Computed values

formula	symmetry	system	method	remark	result	experiment
Ca$_{3}$IrSi$_{3}$	Cm, #8	treated as non-magnetic	DFT-r2SCAN	-	volume per atom 22.8 Å3/atom	-
LiAgO	I4/mmm, #139	-	DFT-HSE06	-	N$_{v}$*K* for holes (HSE06) 1.0; smallest eigenvalue of the HSE06 hole effective mass tensor 1.61 m_e; HSE06-calculated hole mass m$_{h}$ along the highest-mass direction 3.66 m_e; minimum vertical separation between the two highest valence bands near the VBM (HSE06) 1.07 eV; assured valence-band Fermi surface complexity factor N$_{v}$*K* from HSE06 1.0; assured hole density-of-states effective mass (HSE06) 2.00 m_e	-
V$_{4}$AlC$_{3}$ MAX phase(10$\bar{1}$2) surface	P6$_{3}$/mmc, #194	-	DFT-r2SCAN	-	E$_{surf}$ 2.37 J m-2	-
LaPtCuSn$_{2}$	P2$_{1}$/m, #11	-	r²SCAN with the coupling to phonons	-	r2SCAN Sommerfeld coefficient 7.01 mJ/(mol K²)	-
CuZn$_{2}$BO$_{4}$	I$\bar{4}$2m, #121	-	DFT-HSE06	-	volume per atom 9.9 Å3/atom	-
In$_{2}$AlAs$_{3}$	I$\bar{4}$m2, #119	-	Boltzmann equation in r²SCAN+rVV10	-	κ$_{L}$,max/κ$_{L}$,min at 300 K (r2SCAN, BTE) 1.58; minimum over directions of the lattice thermal conductivity κ$_{l}$ at 300 K from r2SCAN Boltzmann transport 12.76 W m⁻¹ K⁻¹; mean fractional phonon linewidth ⟨Γ/ω⟩ at T = 300 K from vdW-corrected r²SCAN 0.7 %; average lattice thermal conductivity at 300 K from the Boltzmann transport equation with r2SCAN 17.73 W m⁻¹ K⁻¹	-
bismuthinite (Bi$_{2}$S$_{3}$)	-	-	r²SCAN+rVV10	-	volume per atom 25.1 Å3/atom	volume = 24.91 Å³/atom (diffraction)
V3Co	Pm-3n	-	DFT-r2SCAN	-	volume per atom 12.3 Å3/atom	-
Ba$_{2}$InSbSe$_{5}$	Cmc2$_{1}$, #36	-	r²SCAN+rVV10	-	crystallographic density D$_{x}$ 5.59 g/cc; energy above the convex hull of competing phases -11 meV atom⁻¹; atomisation energy per atom 4.00 eV/atom	Ba2InSbSe5 (orthorhombic): density = 5.65 g/cm³ (153 K, calculated from X-ray cell)
Hf2PtCu	P21/m	-	DFT-r2SCAN	-	volume per atom 17.8 Å3/atom	-
Ba$_{2}$Al$_{3}$Si(111) surface	Pmm2, #25	-	DFT-r2SCAN	-	E$_{surf}$ 0.71 J m-2	-
HfPt$_{8}$	I4/mmm, #139	-	r²SCAN+rVV10	-	formation enthalpy -0.56 eV/atom	-
Ca$_{3}$Si$_{2}$O$_{7}$	Ima2, #46	-	r²SCAN, static, by perturbation theory	-	static SHG d$_{max}$ (parallel polarizations) 0.46 pm/V; static Kurtz–Perry effective NLO coefficient d$_{KP}$ 0.215 pm/V	-
YPt$_{4}$	Imma, #74	-	DFT-r2SCAN	-	elastic shear modulus 53 GPa; Young's modulus 147 GPa	-
TiNb$_{5}$C$_{5}$	C2/m, #12	-	r²SCAN with the coupling to phonons	-	γ (r2SCAN, with SOC correction if any) 12.49 mJ/(mol K²)	-
Fe$_{6}$CoSi	R$\bar{3}$m, #166	-	DFT-r2SCAN	-	magnetic moment per atom 2.15 μ_B/atom	-
SrAg$_{8}$Al$_{4}$	I4/mmm, #139	-	DFT-r2SCAN	-	volume per atom 18.2 Å3/atom	-
Ba$_{3}$Sc$_{2}$WO$_{9}$	P$\bar{3}$m1, #164	-	r²SCANh	without LO-TO splitting	maximum zone-center phonon frequency (no LO-TO splitting) 832 cm^-1	-
ordered Mg$_{0.75}$Zn$_{0.25}$Te	I$\bar{4}$2m, #121	-	DFT-r2SCAN	-	crystallographic density D$_{x}$ 4.15 g/cc; energy above the convex hull of competing phases 12 meV atom⁻¹; atomisation energy per atom 2.89 eV/atom	-
B2 ScAl(210) surface	Pm$\bar{3}$m, #221	-	r²SCAN+rVV10	-	E$_{surf}$ 1.72 J m-2	-
SrAl$_{4}$O$_{7}$	Pnma, #62	-	DFT-r2SCAN	-	κ-weighted median phonon MFP (r2SCAN, BTE, 300 K) 3.2 nm; four-phonon scattering rate of heat-carrying phonons normalized to their total rate at 300 K (Boltzmann equation, r2SCAN functional) 9.4 %	-
TiRh3	Pm-3m	-	r²SCAN, from the optical spectrum	-	Drude plasma frequency 6.18 eV	-
CsCl-type RhAl	-	-	r²SCAN, from the Fermi surface	-	average plasma frequency ω$_{p}$ 5.06 eV	-
CaFeOSe	Pnma, #62	-	r²SCAN, with HSE06's ε∞	-	highest Γ-point phonon frequency including LO–TO splitting 627 cm^-1	-